Computed values

1. Mg5Pb2Se7 in No. 12: r2SCAN+rVV10 volume 23 Å³/atom
2. Eu2SeF2 in No. 164: r2SCAN+rVV10 volume 21 Å³/atom
3. ThK2I6 in No. 162: r2SCAN+rVV10 volume 48 Å³/atom
4. AgLiB2O4 in No. 2: r2SCAN+rVV10 volume 10 Å³/atom
5. YCo2B2C in I4/mmm: r2SCAN meta-GGA volume 11 Å³/atom
6. sodium hexafluorobismuthate in No. 148: r2SCAN meta-GGA volume 16 Å³/atom; vs experiment: volume 16.36 Å³/atom (diffraction)
7. PbTl2Ba5 in No. 140: r2SCAN+rVV10 volume 44 Å³/atom
8. MnFeF5 in C2/c: r2SCAN+U volume 13 Å³/atom
9. ZrY2O5 in No. 15: r2SCAN meta-GGA volume 14 Å³/atom
10. ScF3 in Cmmm: r2SCAN+rVV10 volume 19 Å³/atom; vs experiment: ScF3 (Pm-3m): volume 16.15 Å³/atom (300 K, diffraction)
11. BeLiBrCl2 in No. 36: DFT (PBE) volume 24 Å³/atom
12. NbCuK2Se4 in No. 70: r2SCAN+rVV10 volume 28 Å³/atom